Formula; Symmetry; Method; Formation energy per atom [eV/atom]; experiment
KBiV2O6; I4mm; r2SCAN+U; -2.19; -
Al4Zr5; P6_3/mcm; DFT (r2SCAN); -0.46; formation enthalpy -468 kJ/mol (Knudsen effusion)